DFT results

According to HSE06, rhombohedral BaGa2In2O7 in R32 has a theoretical direct band gap of 3.225 eV. According to LDA, YHf2Al4 in I4/mmm (+1.6% biaxial strain in the (001) plane) has a density of electronic states g(E) within roughly 0.2 eV on either side of the Fermi level of 0.875 states/eV per atom. According to optPBE-vdW, trigonal SSe2Sn2TeZn2 in P3m1 has an atomic volume of 29.7 Å^3/atom. According to HSE06, cubic cesium metatantalate has an electron effective mass of 0.42 m_0. At the PBEsol level, UAgGa in P63/mmc shows a C13 of 64.85 GPa, a C33 of 181.6 GPa, a C44 of 66.52 GPa, a highest spin magnetic moment among all atomic sites of 2.205 μB, a νH of 0.271 and an aggregate compressional wave velocity VP of 3.961 km s⁻¹. According to MACE-MPA-0 (machine-learned potential), PtZn7Cd in Fmm2 has a bulk modulus of 83 GPa. At the MACE-MPA-0 (machine-learned potential) level, cubic CoMnRhSi in F-43m shows a modulus of rigidity (Hill average) of 69.15 GPa, a Young's modulus E in the Hill approximation of 186.6 GPa, a C11 of 256.9 GPa, a C12 of 181.2 GPa, a C44 of 103.5 GPa and a νH of 0.349. At the r2SCAN level, PdF2 in Pa-3 shows an atomic volume of 12.5 Å^3/atom. As measured, PdF2 (P42/mnm) has a volume of 13.64 Å³/atom (diffraction). At the HSEsol level, monoclinic HgPb2S5Sn2 in Cm (+1.5% equibiaxial strain in (001)) shows a theoretical direct band gap of 1.028 eV. According to MACE-MPA-0+D3(BJ) (machine-learned potential), tetragonal AgBi2CuO2S2 in P-4m2 (remark: without LO-TO splitting) has an ω_max(Γ) of 416 cm^-1. According to HSE06+D3(BJ), trigonal Cu3Nb2S8 in P-3m1 (fixed Pd3Nb2S8 cell) has a theoretical band gap of 0.99 eV. At the MACE-MPA-0 (machine-learned potential) level, tetragonal N2O5Ti4 in I4cm shows a C44 of 66.14 GPa, a νH of 0.294, an aggregate compressional wave velocity VP of 8.404 km s⁻¹, a polycrystalline shear wave velocity of 4.542 km s⁻¹ and a Debye temperature from elastic constants of 701.0 K.